[DFT-PBEsol] Sr2ScSbO6 [I4/m], +1.6% biaxial strain in the (110) plane: minimum optical phonon frequency ω_min at the Γ point (imaginary modes negative) = -52.13 1/cm, orientationally averaged electronic relative permittivity ε_r,∞ = 4.308, n_avg (long-wavelength limit, mean over directions) = 2.076
[DFT (r2SCAN)] SrHfP2 [R-3m]: V/N = 22.7 A^3/atom
[DFT-PBEsol] magnesite (magnesium carbonate), -0.75% biaxial strain in the (0001) plane: minimum optical phonon frequency ω_min at the Γ point (imaginary modes negative) = 213.6 1/cm, average κ_L at 300 K = 16.56 W/m-K, κ_L perpendicular to c at 300 K = 16.63 W/m-K, lattice thermal conductivity in the c direction at 300 K = 16.42 W/m-K, isotropic average of the lattice thermal conductivity tensor at 300 K in the absence of isotopic disorder = 16.88 W/m-K; vs experiment: MgCO3 (R-3c): thermal conductivity = 7.95 W/(m K) (polycrystal, 99% dense, 308 K, measured on a machined disk); unstrained MgCO3 (R-3c): thermal conductivity = 7.32 W/(m K) (polycrystal, 99% dense, 308 K, steady state); unstrained MgCO3 (magnesite, R-3c): thermal conductivity = 5.83 W/(m K) (polycrystal, 298 K)
[DFT-PBEsol] Be1 Hg4 Se4 Te1 [Imm2, #44]: bulk modulus B_0 = 53 GPa
[evGW@r2SCAN] HP-bismuth sesquioxide, +1.6% biaxial strain in the (0001) plane: calculated VBM–CBM gap = 2.61 eV; vs experiment: unstrained Bi2O3 (P21/c): band gap = 2.8 eV (approximate)
[hybrid DFT (HSE06)] As1 Bi1 Sb2 Y4 [Cmmm, #65]: minimum optical phonon frequency ω_min at the Γ point (imaginary modes negative) = 64.08 1/cm
[PBEsol+SOC] cubic perovskite barium ruthenium trioxide (remark: doubtful): mean density of states in a window of roughly ±0.2 eV centred on E_F = 0.708 states/eV per atom, maximum site-projected spin moment = 0.740 Bohr magnetons
[LC-ωPBE+SOC] lithium mercury aluminum selenide (LiHg2AlSe4) [I-4, #82]: calculated VBM–CBM gap = 6.14 eV
[DFT (LDA)] Zr-Pt-Ga compound ZrPtGa [P63/mmc, #194], +1.5% uniaxial strain along [11-20]: mean density of states in a window of roughly ±0.2 eV centred on E_F = 0.495 states/eV per atom, stress along the uniaxial loading direction (positive for tension) = 3.131 GPa
[DFT-PBEsol] Ba3In2As2P2 [C2]: hole conductivity effective mass (directional harmonic mean) = 0.312 mₑ, Hill-averaged shear modulus G_H = 20.71 GPa, polycrystalline Young's modulus (Hill) = 53.30 GPa, ω_max(Γ) of the simulation cell = 297.8 1/cm, ΔH_mix relative to Ba3In2P4 (C2/c) and Ba3In2As4 (C2/c) = 3.894 meV/atom, VRH Poisson's ratio = 0.287
[MS1] LaW2SiGeC [P4mm]: mean density of states in a window of roughly ±0.4 eV centred on E_F = 0.418 states/eV per atom, ΔH_mix relative to LaW2Si2C (P4/mmm) and LaW2Ge2C (P4/mmm) = -2.478 meV/atom
[DFT-PBEsol] Hf-Mn-Pd compound Hf2MnPd [Fm-3m, #225]: mean density of states in a window of roughly ±0.2 eV centred on E_F = 0.838 states/eV per atom, average Fermi velocity = 3.699 10⁵ m/s, Hill-averaged shear modulus G_H = 56.71 GPa, polycrystalline Young's modulus (Hill) = 153.6 GPa, c11 = 245.5 GPa, c12 = 140.3 GPa
[DFT (r2SCAN)] KAuSe2 [P4/mbm]: unit-cell edge length a = 7.777 Å, length of lattice vector c = 3.694 Å, crystal density = 5.857 g/cm³, mean nearest-neighbour distance = 2.740 Å, average distance from Se to its 2 nearest neighbors = 2.492 Å; vs experiment: a = 7.699, c = 3.665 Å (diffraction)
[DFT (LDA)] RuIr3 [I4/mmm]: mean density of states in a window of roughly ±0.2 eV centred on E_F = 0.888 states/eV per atom, average Fermi velocity = 6.551 10⁵ m/s
[DFT (r2SCAN)] Ag2 C3 Cs2 Si1 [Pmm2, #25]: formation enthalpy = 0.46 eV atom⁻¹
[vdW-DF-cx] Al2S3 [C2/m]: calculated lowest direct band-gap energy E_dir = 1.893 eV; vs experiment: Al2S3 (P61): band gap = 4.1 eV
[DFT (LDA)] Cu-Ag-Al compound CuAg2Al [I4/mmm, #139]: mean density of states in a window of roughly ±0.2 eV centred on E_F = 0.278 states/eV per atom
[PET-OMAD-S (machine-learned potential)] Zr-V-Zn compound Zr3V2Zn [P4/mmm, #123] (remark: not the ground state): bulk modulus B_0 = 109 GPa
[HISS] tungsten vanadium molybdenum sulfide (WVMo2S8) [P-6m2, #187], on the lattice of WHfMo2S8: calculated VBM–CBM gap = 0.00 eV
[DFT (r2SCAN)] sodium lanthanum oxide [R3m, #160]: hole conductivity effective mass (directional harmonic mean) = 1.404 mₑ
[DFT (r2SCAN)] C1 N3 Nb2 W2 [Pm, #6]: V/N = 10.6 A^3/atom
[TASK] cubic aluminum monophosphide, +0.5% biaxial strain in the (110) plane: calculated VBM–CBM gap = 2.44 eV; vs experiment: unstrained AlP (zincblende, F-43m): band gap = 2.45 eV (298 K, indirect)
[DFT (r2SCAN)] Zr4N3 [I4/mmm]: crystal density = 6.967 g/cm³, mean nearest-neighbour distance = 2.249 Å, unit-cell edge length a = 4.579 Å, length of lattice vector c = 9.252 Å, average distance from the Zr site to its first coordination shell = 2.285 Å
[MS-B86bl] Ca-Mg compound CaMg3 [Fm-3m, #225]: mean density of states in a window of roughly ±0.2 eV centred on E_F = 0.556 states/eV per atom, average Fermi velocity = 6.729 10⁵ m/s